Volume: theory against experiment

RbSO2F (P21/m): lab: 19.46 Å³/atom (diffraction); 19.16 Å³/atom (diffraction) | calculated: r2SCAN+rVV10 18.37 Å³/atom; PBEsol 19.1 Å³/atom; r²SCAN 19.17 Å³/atom
BaPbSi2O6 (Cmcm): lab: 15.51 Å³/atom (296 K, diffraction) | calculated: r2SCAN+rVV10 15.4 Å³/atom; r²SCAN 15.67 Å³/atom
orthorhombic NaBF4: lab: 12.11 Å³/atom (diffraction) | calculated: PBE 12.82 Å³/atom; LDA 10.77 Å³/atom; r²SCAN 11.61 Å³/atom
C6H4N3Cl (P-1): lab: 10.63 Å³/atom (100 K, diffraction) | calculated: r2SCAN+D3(BJ) 10.41 Å³/atom; PET-OMAD-S+D3(BJ) (machine-learned potential) 10.25 Å³/atom; PET-MAD-S 1.6+D3(BJ) (machine-learned potential) 10.68 Å³/atom
SrSi (Cmcm): lab: 27.64 Å³/atom (diffraction) | calculated: PBEsol 26.74 Å³/atom; PBE 27.79 Å³/atom; LDA 26 Å³/atom
wurtzite AlN (P63mc): lab: 10.43 Å³/atom (diffraction); 10.43 Å³/atom (diffraction) | calculated: HSE06 10.37 Å³/atom; LDA 10.21 Å³/atom; r²SCAN 10.4 Å³/atom
KCuFe(PO4)2 (P21/c): lab: 12.39 Å³/atom (293 K, diffraction) | calculated: r2SCAN+U 12.46 Å³/atom
BaFe2As2 (I4/mmm): lab: 20.43 Å³/atom (293 K, diffraction) | calculated: r2SCAN+rVV10 21.13 Å³/atom; r²SCAN 21.52 Å³/atom